1. Sn5O6 (P21/c), -1% uniaxial strain along [001]: MACE-MPA-0+D3(BJ) (machine-learned potential) V/N 17.7 Å^3/atom
2. zinc-blende AlAs (F-43m), +1.5% biaxial strain in the (001) plane: HSE06@PBE calculated lowest direct band-gap energy E_dir 2.542 eV [observed: unstrained AlAs (zincblende, F-43m): smallest direct gap = 3.02 eV (300 K, earlier measurement quoted from literature)]
3. W5ZrN6 (P-31m), -1% uniaxial strain along [1-100]: PW91 DOS near E_F (about ±0.4 eV) 0.434 states/eV per atom
4. Pd6Ge2Si (P-62m), P-62m order with 50% unlike pairs: SevenNet-l3i5 (machine-learned potential) V/N 15.1 Å^3/atom
5. CdPdY (F-43m): DFT (PBE) (remark: doubtful) DOS near E_F (about ±0.2 eV) 0.583 states/eV per atom
6. Hg2SeTe (P3m1), on the lattice of Cd2SeTe: PBE0 (remark: doubtful: the k-mesh, or the interpolation on it, may be too coarse) calculated lowest direct band-gap energy E_dir 0.619 eV
7. Sn3Si5 (Amm2): DFT (PBEsol) a-axis lattice constant 4.071 Å, cell length b 8.291 Å, length of lattice vector c 11.80 Å, mass density 4.140 g/cm³, average nearest-neighbor distance ⟨d_NN⟩ 2.466 Å
8. VSiCSn (R3m): rev-vdW-DF2 ΔE_f 0.63 eV/atom
9. SnGe (P63mc), +0.8% uniaxial strain along [11-20]: r2SCAN meta-GGA wavenumber of the lowest-lying optical phonon at the Brillouin zone centre (negative if imaginary) 41.04 1/cm
10. Pb4C3Ge (P-4m2): PET-OMat-S (machine-learned potential) incompressibility 64 GPa
11. NiPt8Fe7 (Cmmm): DFT (PBEsol) a-axis lattice constant 10.75 Å, cell length b 14.79 Å, length of lattice vector c 2.683 Å, mass density 15.65 g/cm³, average nearest-neighbor distance ⟨d_NN⟩ 2.646 Å, minimum distance from Pt to its nearest neighbors 2.642 Å
12. TaMo3C4 (Pm-3m), on the lattice of TaTi3C4: DFT (PBE) incompressibility 354 GPa
13. Pt6CoMn (P4/mmm): PET-OMat-S (machine-learned potential) (remark: without LO-TO splitting) ω_max(Γ) 197 1/cm
14. Ni3PdGe2Si2 (Pm), +2% uniaxial strain along [001]: DFT (PBEsol) maximum first-shell bond length around silicon 2.818 Å, mean lateral strain ε_lat -0.727 %
15. Mg2CdZnO4 (Pm), +2% biaxial strain in the (001) plane: PBEsol+D3 calculated band gap E_g 1.14 eV
16. ScInSn2Al2O8 (Pm), at 3 GPa: DFT (PBEsol) calculated band gap E_g 1.10 eV